Within an optimally tuned hybrid with spin-orbit coupling, LaScTeSe₂ (Pnma) is found to have a calculated bandgap energy of 1.83 eV.
As measured, HfTiO4 (orthorhombic, Pbcn) has an optical gap of 3.42 eV (film, annealed, indirect allowed transition, XPS Hf:Ti 0.38:0.62, optical absorption). HfTiO₄ (I-4m2) was studied in HSE06, where its calculated bandgap energy equals 3.77 eV.
Within r2SCAN, Ca₃La₂Bi₄ (P-3m1) is found to have a calculated bandgap energy of 0.67 eV.
Within HSE06, Na₂S₂O₆ (Fdd2) is found to have a calculated bandgap energy of 6.83 eV.
Within HSE06, CsMgP (P4/nmm) is found to have a calculated bandgap energy of 2.09 eV.
Sr4Bi2O (I4/mmm) was studied in HSE06, where its calculated bandgap energy equals 1.42 eV.
KBi₂Te₃ (P-3m1) was studied in r2SCAN, where its calculated bandgap energy equals 0.00 eV.
Mn₆FeIr₂Ga (I4₁md) was studied in r2SCAN, where its calculated bandgap energy equals 0.00 eV.
BaHfSiO5 (C2/c) was studied in HSE06, where its calculated bandgap energy equals 5.98 eV.
Within HSE06, Rb₂TlInTe₄ (I-42m) is found to have a calculated bandgap energy of 1.20 eV.
As measured, Ba2MgMoO6 (Fm-3m) has a band gap of 2.7 eV (powder, diffuse reflectance). Within r2SCAN+rVV10, Ba₂MgMoO₆ (R-3m) is found to have a calculated bandgap energy of 2.65 eV.
RbKPd2F6 (P4/mmm) was studied in r2SCAN, where its calculated bandgap energy equals 1.85 eV.
In₂TiBr₆ (P-31m) was studied in HSE06, where its calculated bandgap energy equals 0.98 eV.
Within HSE06, CaLu2HfO6 (R3) is found to have a calculated bandgap energy of 6.27 eV.
Ba₂SnBr₆ (Pnma) was studied in HSEsol, where its calculated bandgap energy equals 3.87 eV.
ZnHfN₂ (Pna2₁) was studied in r2SCAN, where its calculated bandgap energy equals 2.94 eV.
TaV₃P₄ (P-3m1) was studied in r2SCAN, where its calculated bandgap energy equals 0.00 eV.
Within HSE06, RhNbI₇ (C2/m) is found to have a calculated bandgap energy of 0.94 eV.
Within HSE06, RbReO₄ (I4₁/a) is found to have a calculated bandgap energy of 5.78 eV.
MgBeF₄ (P6₂22) was studied in HSE06, where its calculated bandgap energy equals 9.35 eV.
Within PBE, Sc₂Cu₂Be₁₅ (C2/m) is found to have a calculated bandgap energy of 0.00 eV.
BaCdO₂ (Pnma) was studied in HSE06, where its calculated bandgap energy equals 2.28 eV.
Within HSE06, CsGeBr₃ (Amm2) is found to have a calculated bandgap energy of 1.51 eV.
Li₂TeO₃ (Cc) was studied in r2SCANh, where its calculated bandgap energy equals 4.46 eV.